Compound  Symmetry  Theory  Calculated smallest direct gap [eV]  lab value
MgZnO2  I41/amd  HSE06@PBE  4.387  MgZnO2 (alloy, P63mc): band gap = 4.5 eV (film)